Calculations on tetragonal Pb2SnTiO6 [P4/mmm, no. 123] with PBEsol+U yield a calculated band gap of 2.1 eV.
With PET-OMAD-S (machine-learned potential), we obtain for cubic tungsten(VI) oxide (WO3) [Pm-3m, no. 221] (biaxial ε∥ = +0.5%, (001) plane) (remark: without LO-TO splitting) an ω_max(Γ) of 580 cm-1.
With GGA-PBEsol, we obtain for monoclinic Si5C3 [Cm, no. 8] (biaxial ε∥ = -1.6%, (001) plane) a calculated band gap of 0.0 eV.
With DFT-LDA, we obtain for trigonal Ge2SbGaTe5 [P3m1, no. 156] (biaxial ε∥ = +0.75%, (0001) plane) a near-Fermi-level density of states (DOS, window half-width ≈ 0.2 eV) of 0.244 states/eV per atom, a strain energy per atom of 0.579 meV atom⁻¹ and a mean in-plane stress σ∥ (positive = tensile) of 0.515 GPa.
Calculations on PbSb2O6-type strontium metaantimonate [P-31m, no. 162] (biaxial ε∥ = +3%, (0001) plane) with GGA-PBE yield a calculated smallest direct gap of 2.498 eV.
With EAM (force field), we obtain for FeCo2Ni [C2/m] a V/N of 11 Å³/atom.
With GGA-PBE, we obtain for trigonal NbZr2CN2 [P3m1, no. 156] a near-Fermi-level density of states (DOS, window half-width ≈ 0.2 eV) of 0.333 states/eV per atom, a Drude ħω_p (rms average over x, y and z) of 6.269 eV, an unscreened plasma energy in the basal plane of 6.397 eV, a ħω_p,c of 6.003 eV, a directionally averaged resistivity–mean free path product of 9.738 10⁻¹⁶ Ω m² and a ρ0λ within the basal plane of 9.201 10⁻¹⁶ Ω m².
Calculations on GeSiN2O [Cc] with GGA-PBE yield an electron effective mass m* of 0.42 m₀.
Calculations on NaBaZrBiO6 [P4/nmm] with r²SCAN yield a V/N of 14 Å³/atom.
Calculations on Na3Li3As2 [P3m1] with GGA-PBE yield an electron effective mass m* of 0.10 m₀.
Calculations on CaLa2S4 [I-42d] with r²SCAN yield a harmonic average of the effective mass of holes over crystal directions of 0.852 m₀.
With GGA-PBEsol, we obtain for tetragonal La2ScRuO6 [P4/mmm, no. 123] (at p = 3 GPa) (remark: doubtful) a spin polarization near the Fermi level of -19.15 % and a highest spin moment of any atom of 0.461 μB.
Calculations on a two-dimensional (2D) nanosheet of HfTiS2Se2 with PBEsol+SOC (remark: doubtful) yield a workfunction of 5.5 eV.
With SevenNet-0 (machine-learned potential), we obtain for orthorhombic GeSi3O8 [Fmm2, no. 42] a ΔHf of -2.5 eV atom⁻¹.
With GGA-PBEsol, we obtain for monoclinic Co2InSb [C2/m, no. 12] (biaxial ε∥ = -3%, (100) plane) an a-axis lattice constant of 12.56 Å, a unit-cell parameter b of 4.017 Å, a unit-cell edge length c of 4.951 Å, a volumetric mass density of 9.530 g/cm^3, an average nearest-neighbour interatomic distance of 2.495 Å and a distance from antimony to the closest atom in its first coordination shell of 2.480 Å.
With GGA-PBEsol, we obtain for rhombohedral CoRu [R-3m, no. 166] (using the CoFe cell parameters) an average nearest-neighbour interatomic distance of 2.484 Å and a mean distance d_avg of the 12 nearest atoms from the Ru site of 2.490 Å.
Calculations on rhombohedral barium hexafluorogermanate (BaGeF6) [R-3m, no. 166] (biaxial ε∥ = +1.6%, (0001) plane) with GGA-PBE yield a V/N of 15 Å³/atom. As measured, unstrained BaGeF6 (R-3m) has a volume of 13.63 Å³/atom (diffraction).
Calculations on Ge3Si7 [Cm] (-2.4% uniaxial strain along [010]) with GFN1-xTB (tight binding) yield a V/N of 22 Å³/atom.
With MACE-MPA-0 (machine-learned potential), we obtain for monoclinic RuIrSi2 [P2_1, no. 4] a lowest q = 0 optical phonon frequency ν_opt (minus sign if imaginary) of 70.03 cm-1.
Calculations on tetragonal TiZrC2 [P4/nmm, no. 129] (using the HfZrC2 cell parameters) with GGA-PBEsol (remark: doubtful) yield a near-Fermi-level density of states (DOS, window half-width ≈ 0.2 eV) of 0.160 states/eV per atom.
With TPSS, we obtain for Pt4GeSi3 [Cmc21] (+1% biaxial strain in the (001) plane) a calculated band gap of 0.0 eV.
Calculations on rhombohedral VNbSiN [R3m, no. 160] (at p = 4.5 GPa) with GGA-PBEsol yield a V/N of 12 Å³/atom.
Calculations on tetragonal lanthanum oxyfluoride with BLYP yield a ΔHf of -4.1 eV atom⁻¹. Experiment gives LaOF (R-3m) a formation enthalpy of -1211 kJ/mol (powder, 298 K, oxide melt drop solution calorimetry).
With GGA-PBEsol, we obtain for rhombohedral Li2HfMoO6 [R3, no. 146] (-0.5% [0001] uniaxial strain) a strain energy per atom of 0.196 meV atom⁻¹ and an axial stress under uniaxial loading (tensile positive) of -0.986 GPa.
Calculations on LiLaVAs2 [Pmmm] (spins alternating (100) planes) with GGA-PBEsol yield a V/N of 19 Å³/atom.
With SevenNet-l3i5 (machine-learned potential), we obtain for tetragonal BaAl4 [I4/mmm, no. 139] (biaxial ε∥ = +4.5%, (001) plane) a strain energy per atom of 16.99 meV atom⁻¹ and a mean in-plane stress σ∥ (positive = tensile) of 2.387 GPa.
With PBE+D3(BJ), we obtain for 2H-tungsten diselenide (biaxial ε∥ = +1.2%, (0001) plane) a calculated smallest direct gap of 1.422 eV. Experimentally, unstrained WSe2 (P63/mmc) has a smallest direct gap of 1.62 eV (spectroscopic ellipsometry).
With PET-MAD-S 1.6 (machine-learned potential), we obtain for monoclinic In2AlPSb2 [C2/m, no. 12] (remark: without LO-TO splitting) an ω_max(Γ) of 454 cm-1.
With HSE06@PBE, we obtain for tetragonal LaLuAl2O6 [I-42m, no. 121] a calculated smallest direct gap of 5.621 eV.
With GGA-PBE, we obtain for monoclinic MnZnSb2O7 [C2, no. 5] (-1.6% [010] uniaxial strain) an a-axis lattice constant of 6.406 Å, a unit-cell parameter b of 9.512 Å, a unit-cell edge length c of 5.403 Å, a volumetric mass density of 4.824 g/cm^3, an average nearest-neighbour interatomic distance of 1.958 Å and a distance from antimony to the closest atom in its first coordination shell of 1.915 Å.
Calculations on ZrIn3N4 [Pm-3m] with r²SCAN yield a bulk modulus B of 185 GPa.
Calculations on tetragonal In2Fe2CSe [P4mm, no. 99] with PET-OMat-S (machine-learned potential) yield a Voigt–Reuss–Hill shear modulus of 25.06 GPa, a Young's modulus (Voigt–Reuss–Hill average) of 64.71 GPa, an elastic constant C11 of 157.4 GPa, an elastic constant C12 of 45.31 GPa, an elastic constant C13 of 29.29 GPa and an elastic constant C33 of 42.51 GPa.